Ta2V3Co in R-3m was studied in r²SCAN, where its volume equals 14.4 Å3/atom.

Within r2SCAN+U+rVV10, CrBr2Cl in C2/m is found to have a volume of 25.5 Å3/atom.

Within r2SCAN+rVV10, C17H11Cl2CuHgN5 in P-1 is found to have a volume of 11.8 Å3/atom.

As measured, FeB4 (Pnnm) has a volume of 7.28 Å³/atom (diffraction). FeB4 in Immm was studied in r²SCAN, where its volume equals 7.2 Å3/atom.

RhPd4Al5 in P4/mmm was studied in r²SCAN, where its volume equals 14.0 Å3/atom.

Within r²SCAN, Mg6CoTe2 in P-62m is found to have a volume of 22.3 Å3/atom.

RbCdNpTe3 in P2_1/m was studied in r2SCAN+rVV10, where its volume equals 37.8 Å3/atom.

Experimentally, C6H3OP (Pnma) has a volume of 14.24 Å³/atom (100 K, diffraction). C6H3OP in Pnma was studied in r2SCAN+rVV10, where its volume equals 13.5 Å3/atom.

ZnUF6 in C2/m was studied in r2SCAN+U, where its volume equals 17.3 Å3/atom.

Within r2SCAN+rVV10, Rb3NaNp2Se6 in C2/m is found to have a volume of 31.0 Å3/atom.

FrTl2F7 in Cmmm was studied in r²SCAN, where its volume equals 17.7 Å3/atom.

Within r²SCAN, LaCuIn6 in P4/mmm is found to have a volume of 25.1 Å3/atom.

Li2Cd2O3 in C2/m was studied in r²SCAN, where its volume equals 11.8 Å3/atom.

Within r2SCAN+U+rVV10, Tl2Mn2Cl7 in C2/m is found to have a volume of 25.1 Å3/atom.

Within r2SCAN+rVV10, C11H12O5 in Cc is found to have a volume of 8.7 Å3/atom.

Within r²SCAN, V4GeC2 in Cmcm is found to have a volume of 11.2 Å3/atom.